Simulation summary

Formula  Symmetry  Case  Method  Remark  Highest optical phonon frequency at Γ [cm-1]  observed
cristobalite-type PNO  I2$_{1}$2$_{1}$2$_{1}$  +0.8% uniaxial strain along [100]  r2SCAN  without LO-TO splitting  1286  -
Sr2CaPbTe4  P2/m  +1% uniaxial strain along [001]  PBEsol  without LO-TO splitting  175  -
GaAl2N3  I-4m2  -2% biaxial strain in the (001) plane  PBEsol  without LO-TO splitting  795  -
triclinic YPSe$_{4}$  P$\bar{1}$  at 0.5 GPa  r2SCAN+D3(BJ)  without LO-TO splitting  475  -
Cd3Zn4Te7  R3m  -  PET-OMat-S (machine-learned potential)  without LO-TO splitting  183  -
trigonal HgCd$_{3}$S$_{2}$Te$_{2}$  P3m1  -  r2SCAN  without LO-TO splitting  275  -
hexagonal K$_{2}$TiH$_{6}$  P$\bar{6}$2m  -  r2SCAN  doubtful: two programs disagree under PBEsol; without LO-TO splitting  1440  -
cubic Rb$_{2}$VMnF$_{6}$  Fm$\bar{3}$m  -  HSE06  without LO-TO splitting  491  -
trigonal Sn$_{2}$GeSe$_{3}$  P3m1  +0.8% biaxial strain in the (11-20) plane  r2SCAN  without LO-TO splitting  186  -
B2 rhodium aluminide  -  +2% uniaxial strain along [110]  PET-OMat-S (machine-learned potential)  without LO-TO splitting  284  -
hexagonal Mg$_{2}$ZnO$_{3}$  P$\bar{6}$m2  +2% biaxial strain in the (0001) plane  PBEsol  without LO-TO splitting  604  -
rhombohedral MgHgZn$_{3}$S$_{5}$  R3m  on the lattice of CdHgZn3S5  PBEsol  without LO-TO splitting  376  -
monoclinic La$_{2}$LuScO$_{6}$  P2$_{1}$/c  -  r2SCAN  without LO-TO splitting  649  -
trigonal CaScCu$_{2}$Pb$_{2}$  P$\bar{3}$m1  -  r2SCAN  without LO-TO splitting  206  -
hexagonal iron germanide  -  -  HSEsol  without LO-TO splitting  318  FeGe (cubic B20, P213): highest zone-centre phonon = 290 cm⁻¹ (single crystal, far-infrared reflectivity)
tetragonal Fr$_{2}$MoOI$_{5}$  I4mm  -  PBEsol  not the ground state; without LO-TO splitting  961  -
trigonal Ga$_{5}$AlP$_{4}$As$_{2}$  P3m1  +1% uniaxial strain along [11-20]  r2SCAN  without LO-TO splitting  461  -
tetragonal HfIn$_{2}$Sn  I$\bar{4}$m2  -  PBEsol  without LO-TO splitting  150  -
orthorhombic barium indate  Ima2  +2.4% uniaxial strain along [100]  r2SCAN  without LO-TO splitting  660  -
tetragonal cadmium indium sulfide  I$\bar{4}$2m  +3% shear strain between [001] and [100]  PBEsol  without LO-TO splitting  322  unstrained CdIn2S4 (spinel, Fd-3m): highest zone-centre phonon = 374 cm⁻¹ (76 K, A1g, Raman)
rhombohedral Cd$_{3}$Hg$_{2}$Se$_{5}$  R3m  +1% biaxial strain in the (10-10) plane, other dimensions held  Stillinger-Weber (force field)  without LO-TO splitting  250  -
tilasite (CaMgAsO$_{4}$F)  -  -  PBEsol  without LO-TO splitting  837  -
tetragonal Ca$_{2}$RuZnO$_{6}$  I4/m  -  MACE-MPA-0 (machine-learned potential)  without LO-TO splitting  690  -
KRbS₄Sb₂  C2, #5  +1.6% equibiaxial strain in (001)  HSE06  without LO-TO splitting  351  -
trigonal Sn$_{3}$Ge$_{2}$Si  P3m1  -  r2SCAN  without LO-TO splitting  339  -
orthorhombic Nb$_{3}$MoRu$_{2}$  Cmmm  +1.5% biaxial strain in the (001) plane, other dimensions held  PET-MAD-S 1.6 (machine-learned potential)  without LO-TO splitting  216  -
cubic Pd$_{7}$Li  Fm$\bar{3}$m  on the lattice of Pd7Ni  HSE06  without LO-TO splitting  317  -
orthorhombic TiNi$_{5}$  Cmmm  -1% uniaxial strain along [001]  PBEsol  without LO-TO splitting  285  -
rhombohedral PdPtNiSi$_{3}$  R3m  -  r2SCAN  without LO-TO splitting  387  -
trigonal ScPbIO$_{6}$  P312  -  MACE-MPA-0 (machine-learned potential)  without LO-TO splitting  663  -
orthorhombic CoPtCu  Imm2  -  PBEsol  without LO-TO splitting  235  -
monoclinic Sn$_{2}$Cd$_{2}$STe$_{2}$Se  Pm  -  r2SCAN+rVV10  without LO-TO splitting  177  -